We ran PBEsol on MnCo in P-6m2 (at the lattice parameters of TiCo) and found that its net moment is 2.28 μB per atom.
We ran HSE03 on a nanosheet of FeCl2 and found that its net moment is 1.33 μB per atom.
We ran revTPSS on Bi2FeAlO6 in R3 (biaxial ε_∥ = +2.4%, (11-20) plane) and found that its net moment is 0.50 μB per atom.
We ran PBE on YCrO3 in Pnma (moments aligned ferromagnetically) and found that its net moment is 0.60 μB per atom.
When Fe3NiCr8O16 in P1 is calculated with r2SCAN, the net moment is 0.36 μB per atom.
We ran PBEsol on NiPt in R-3m (strained +3% in shear between [0001] and [11-20]) and found that its net moment is 0.50 μB per atom. In experiments on unstrained Ni0.5Pt0.5 (alloy, Fm-3m), the saturation moment per atom is 0.22 μB (average moment per atom).
When Ba4AlFeNb2O12 in Amm2 (uniaxial strain ε = +1.5% along [010]) is calculated with HSE06, the net moment is 0.25 μB per atom.
We ran r2SCAN on ordered GdGa0.5Al0.5O3 in R3 and found that its net moment is 1.40 μB per atom.